Calculated properties

Crystal  Space group  Case  Functional  Remark  Result  experimental value
EuPO4  P2_1/c  -  HSE06 hybrid DFT  -  net spin moment 1.00 μ_B/atom  -
Tm2S3  Ia-3  -  BEEF-vdW  4f levels left out  calculated Eg (direct) 2.45 eV  -
Ag3VO4  C2/c  -  vdW-DF2  -  lattice parameter a 11.036 Å; cell length b 5.083 Å; lattice constant c 10.545 Å; beta 117.62 °  a = 10.176, b = 4.978, c = 10.214 Å (single crystal, 100 K, single-crystal X-ray diffraction, on the paper's own axes)
spinel CdCr2Se4  -  -  vdW-DF2  -  lattice parameter a 11.169 Å  a = 10.74 Å (cubic spinel, 300 K, X-ray diffraction)
AlV4S8  F-43m  -  vdW-DF-cx  -  lattice parameter a 9.539 Å  a = 9.688 Å (single crystal, single-crystal X-ray diffraction)
Bi4GeTe7  P-3m1  -  DFT (PBEsol)  -  lattice parameter a 4.343 Å; lattice constant c 23.684 Å  a = 4.352, c = 23.925 Å (hexagonal)
zircon-type HoPO4  -  -  r2SCAN, harmonic  -  highest Γ-point phonon frequency including LO-TO splitting 1189 cm^-1  -
C14 ScMn2  -  -  PET-OMATPES (a learned potential that was trained on r2SCAN), at its own relaxed structure and not DFT's  -  average volume per atom 16.8 Å^3/atom  -
Ag5IO6  R-3c  -  r2SCAN+D4  -  lattice parameter a 5.867 Å; lattice constant c 32.483 Å  a = 5.937, c = 32.147 Å (diffraction)
Li2MoO3(TeO3)  P2_1/c  r²SCAN-relaxed geometry  HLE17  -  calculated Eg (direct) 3.21 eV  -
Mg2Pb  Fm-3m  -  BEEF-vdW  -  C33 52.6 GPa; C44 26.4 GPa; C66 26.4 GPa  C44 30.9 GPa
B4C  Cm  -  LAK  -  compression modulus 243 GPa  B4C (rhombohedral, R-3m): bulk modulus 254 GPa (298 K)
NbIr  P4/mmm  -  r2SCAN+D4  -  C33 480 GPa; C44 140 GPa; C66 50.7 GPa  -
A15 V3Ge  Pm-3n  -  PBE0  -  calculated band gap 0.00 eV  band gap 0 eV (A15, a metal, no gap)
beta-NaFeO2-type LiGaSe2  -  -  r2SCAN meta-GGA  -  average volume per atom 23.4 Å^3/atom  volume 22.98 Å³/atom (diffraction)
skutterudite PrRu4P12  -  -  SCAN  -  C33 324 GPa; C44 115 GPa; C66 115 GPa  -